Computed values

With DFT (PBE), we obtain for LiAgPbN2 (P-4m2) an elastic constant C44 of 16.63 GPa, a Poisson's ratio (Hill average) of 0.329, a longitudinal speed of sound in a polycrystal of 3.775 km/s, a transverse speed of sound in a polycrystal of 1.905 km/s and an elastic Debye temperature of 253.0 K.

Calculations on Rb2K2V2O5 (P21/c) with PBE+U yield a net magnetic moment of 0.00 μB/atom.

Calculations on SrMnSbF (P4/nmm) ((001) in-plane biaxial strain of +1.5%, no out-of-plane cell relaxation) with DFT (PBEsol) yield a calculated smallest direct gap of 0.606 eV.

With r2SCAN+rVV10, we obtain for Ge2Si5C5 (P3m1) a formation energy of 0.53 eV/atom.

With DFT (PBE), we obtain for PbTiO3 (R32) (on the lattice of PbSnO3) a mean distance to the nearest neighbour of 2.121 Å and a mean distance from the Ti site to its 6 nearest neighbours of 2.070 Å.

With PBE+U, we obtain for Eu12Co6In (Im-3) a net magnetic moment of 4.31 μB/atom.

With LAK, we obtain for a freestanding sheet of ScSbSeTe2 a calculated smallest direct gap of 1.170 eV.

With DFT-LDA, we obtain for WMoS4 (P-6m2) (+1% (0001) biaxial strain) (remark: doubtful) a mean electron effective mass of 0.58 m_e.

Calculations on LiLu4AlSe8 (F-43m) (-2.4% (110) biaxial strain) with DFT (PBE) yield a mean electron effective mass of 0.27 m_e.

Calculations on ilmenite-type magnesium titanium trioxide with GW (G₀W₀@PBE) yield a calculated band gap of 5.68 eV. Measurements on it find a band gap of 3.7 eV (298 K).

With PET-OMat-S (machine-learned potential), we obtain for SnHg2SeTe2 (P-3m1) an elastic constant C44 of 9.11 GPa, a Poisson's ratio (Hill average) of 0.385, a longitudinal speed of sound in a polycrystal of 2.642 km/s, a transverse speed of sound in a polycrystal of 1.142 km/s and an elastic Debye temperature of 125.5 K.

Calculations on Sr2ZrTiO6 (I4/m) with DFT (PBE) yield a volume of 13.3 Å³/atom.

Calculations on YS (yttrium monosulphide) (Fm-3m) (lattice parameters set to YSe values) with PET-MAD-S 1.6 (machine-learned potential) (remark: without LO-TO splitting) yield a highest zone-center phonon frequency of 227 cm-1.

With r2SCAN meta-GGA, we obtain for rock-salt SnS (Fm-3m) a volume of 24.3 Å³/atom. In the lab, SnS (Fm-3m) shows a volume of 24.39 Å³/atom (diffraction).

With DFT (PBE), we obtain for CdZn3S2Te2 (Cmm2) (uniaxial strain ε = +0.5% along [001]) a mean electron effective mass of 0.09 m_e.

Calculations on SiO2 (silicon(IV) oxide) (Pna21) (ε = +3% along [001], all other strain components zero) with PW91 yield a mean electron effective mass of 0.83 m_e. In experiments on SiO2 (amorphous), the electron mass is 0.5 m_e (film, tunnelling effective mass, thermally grown thin oxide, Fowler-Nordheim tunnelling).